Calculated properties

At the PBEsol level, hexagonal CdKP [P6₃/mmc, hexagonal] shows a volume of 27.0 Å³ per atom.
According to PBEsol, tetragonal SnHfO₄ [I4₁/amd, tetragonal] has a volume of 12.9 Å³ per atom.
According to optB88-vdW, trigonal GaGe₂SbSe₅ [P3m1, trigonal] has a volume of 25.9 Å³ per atom.
At the optB88-vdW level, triclinic Sb₂AsP₉ [P1, triclinic] shows a volume of 22.5 Å³ per atom.
At the r2SCAN+D4 level, orthorhombic IGZO (InGaZnO₄) [Imma, orthorhombic] shows a volume of 11.4 Å³ per atom.
According to SCAN+rVV10, LiSnNO [R3m] has a volume of 13.0 Å³ per atom.
According to HSE06, orthorhombic IrTi [Cmmm, orthorhombic] (ε_biax = +0.75% in the (001) plane) has a volume of 14.9 Å³ per atom. When unstrained IrTi (P4/mmm) is measured, the volume is 14.74 Å³/atom (diffraction).
At the LDA level, tetragonal ordered Hf₀.₅Ti₀.₅Ga [P4/mmm, tetragonal] shows a volume of 15.9 Å³ per atom.
According to MACE-MPA-0 (machine-learned potential), orthorhombic ZnRh₂Ir [Cmmm, orthorhombic] has a volume of 14.2 Å³ per atom.
At the HSE06 level, monoclinic Ag₂PtPd₅ [P2/m, monoclinic] shows a volume of 15.5 Å³ per atom.
According to PET-OMAD-S+D3(BJ) (machine-learned potential), tetragonal copper gallium telluride (CuGaTe₂) [P4̄m2, tetragonal] has a volume of 25.9 Å³ per atom.
According to rVV10, monoclinic InSCl [P2₁/m, monoclinic] (remark: doubtful: it relaxed to a cell whose proportions differ from the given one's by over 8%) has a volume of 26.2 Å³ per atom.
At the MACE-MPA-0 (machine-learned potential) level, Sc2NiIr [Cmmm] shows a volume of 16.4 Å³ per atom.
At the PET-OMat-S (machine-learned potential) level, hexagonal ZnLaSi [P6₃/mmc, hexagonal] shows a volume of 22.6 Å³ per atom.
According to r2SCAN, Rb2ZrBr5I [I4mm] has a volume of 36.6 Å³ per atom.
At the PBEsol level, monoclinic RbCsP₂F₈ [C2, monoclinic] shows a volume of 19.7 Å³ per atom.
At the vdW-DF2 level, orthorhombic TiW₄Ta [Cmm2, orthorhombic] shows a volume of 17.5 Å³ per atom.
At the HSE06 level, tetragonal Ag₄NaCl₅ [I4/mmm, tetragonal] (uniaxial strain ε = +0.75% along [001]) shows a volume of 22.1 Å³ per atom.
At the SevenNet-l3i5 (machine-learned potential) level, tetragonal InScYb₂O [P4/mmm, tetragonal] shows a volume of 20.7 Å³ per atom.
At the PBEsol level, monoclinic CuAuCs₄As₂ [C2/m, monoclinic] (at p = 8 GPa) shows a volume of 26.7 Å³ per atom.
At the PET-MAD-S 1.6 (machine-learned potential) level, tetragonal Ge₂Si [I4₁/amd, tetragonal] (ε_biax = +1% in the (110) plane) shows a volume of 22.1 Å³ per atom.
According to r2SCAN, tetragonal La₂SrS₂F₄ [I4/mmm, tetragonal] (ε_biax = +0.5% in the (001) plane) has a volume of 18.2 Å³ per atom.
At the N12 level, trigonal HgCd₃S₂Te₂ [P3m1, trigonal] (uniaxial strain ε = -1% along [0001]) shows a volume of 29.6 Å³ per atom.
According to r2SCAN, orthorhombic Ca₃PI₃ [Pmm2, orthorhombic] has a volume of 40.1 Å³ per atom. Experimentally, Ca3PI3 (I4132) has a volume of 33.35 Å³/atom (diffraction).